Simulation summary

When Na₂FeSnS₄ [Fmm2, no. 42] (on the lattice of Ag2FeSnS4) is calculated with hybrid DFT (HSE06), the net spin moment is 0.00 μB per atom.

When CuPtCo₂O₄ [P2/c, no. 13] (at 2 GPa) is calculated with DFT (r2SCAN) (remark: doubtful: two programs disagree under PBEsol), the near-Fermi-level density of states (DOS, window half-width ≈ 0.4 eV) is 0.256 states/eV per atom.

We ran DFT-PBEsol on LaSc₂Si₄ [Immm, no. 71] (-1.5% biaxial strain in the (001) plane) and found that its near-Fermi-level density of states (DOS, window half-width ≈ 0.2 eV) is 0.429 states/eV per atom, its strain energy per atom is 6.485 meV atom⁻¹ and its half-trace of the in-plane stress tensor (compression negative) is -3.660 GPa.

When UGeO₄ [I4₁/amd, no. 141] is calculated with DFT-PBEsol (remark: doubtful), the near-Fermi-level density of states (DOS, window half-width ≈ 0.4 eV) is 0.932 states/eV per atom, the spin polarization near EF is 97.45 % and the largest on-site spin moment is 1.624 μ_B.

We ran hybrid DFT (HSE06) on Fr₈ZrSnTe₈ [Amm2, no. 38] and found that its calculated Eg^dir is 2.256 eV.

When Fe3Co4Sn2 [P-3m1] is calculated with SevenNet-l3i5 (machine-learned potential), the lowest zone-center optical phonon frequency (negative if imaginary) is 51.79 cm^-1.

We ran hybrid DFT (HSE06) on L12 Pt₃Ag (+1% uniaxial strain along [110]) and found that its average electron speed at the Fermi level is 6.758 10⁵ m/s.

When TaW4Ru4 [I4/mmm] is calculated with DFT (r2SCAN), the mass per unit volume is 15.86 g/cm3, the ⟨dNN⟩ is 2.644 Å, the lattice parameter a is 9.433 Å, the length of lattice vector c is 3.107 Å and the average distance from the Ru site to its 8 nearest neighbors is 2.748 Å.

We ran r2SCAN+SOC on Rh2NiPtAl4 [Amm2] (at 10 GPa) (remark: doubtful: the average over energy may be far from the value at the Fermi level itself, and can even change the other way) and found that its near-Fermi-level density of states (DOS, window half-width ≈ 0.2 eV) is 0.346 states/eV per atom.

When Co3NiCu2 [P4mm] is calculated with DFT (r2SCAN), the volume per atom is 11.0 A^3/atom.

We ran DFT (r2SCAN) on LaCoAl₄ [Cmcm, no. 63] and found that its volume per atom is 18.3 A^3/atom. In experiments on LaCoAl4 (Pmma), the volume is 18.40 Å³/atom (diffraction).

When TaNb₂C [Cmmm, no. 65] is calculated with PET-OMat-S (machine-learned potential) (remark: without LO-TO splitting), the highest-frequency Γ mode without LO–TO splitting is 715 cm^-1.

We ran DFT (r2SCAN) on tetrafluoromethane phase II and found that its calculated Eg^dir is 10.39 eV.

We ran DFT (r2SCAN) on Rb₂Ge₂Se₅ [P2₁/c, no. 14] (on the lattice of K2Ge2Se5) (remark: doubtful) and found that its hole effective mass (harmonic mean over directions) is 5.038 m0.

When HgZn3S3Se [P3m1] is calculated with DFT-PBEsol, the formation enthalpy is -0.59 eV/atom.

We ran HISS on CoPd₃ [P4/nmm, no. 129] (remark: doubtful) and found that its largest on-site spin moment is 2.042 μ_B. Measurements on CoPd3 (phase not stated) find an ordered moment of 2 μB (for Co, neutron diffraction).

We ran LAK on AgZn5 [P-62m] and found that its calculated energy gap is 0.00 eV.

We ran hybrid DFT (HSE06) on face-centered cubic zirconium and found that its volume per atom is 23.4 A^3/atom. Experimentally, Zr (Im-3m) has a volume of 23.72 Å³/atom (diffraction).

We ran MS-B86bl on ScNiCoGe [F4̄3m, no. 216] (at 15 GPa) and found that its near-Fermi-level density of states (DOS, window half-width ≈ 0.2 eV) is 0.855 states/eV per atom and its average electron speed at the Fermi level is 2.865 10⁵ m/s.

We ran DFT-PBEsol on AlSiO₃ [P3̄1m, no. 162] and found that its CBM effective mass is 1.06 m0.

We ran LDA+SOC on WMo [Cmme] and found that its near-Fermi-level density of states (DOS, window half-width ≈ 0.2 eV) is 0.568 states/eV per atom and its average electron speed at the Fermi level is 6.786 10⁵ m/s.

We ran DFT (r2SCAN) on Na₂ZnSiSe₄ [I4̄, no. 82] (at 2 GPa) and found that its c44 is 19.41 GPa.

We ran HLE17 on C₄H₁₂Si [Pnma, no. 62] (at 8 GPa) and found that its calculated Eg^dir is 8.043 eV.

When Mg2Cd3InCu2 [C222] is calculated with DFT-PBEsol, the volume per atom is 18.0 A^3/atom.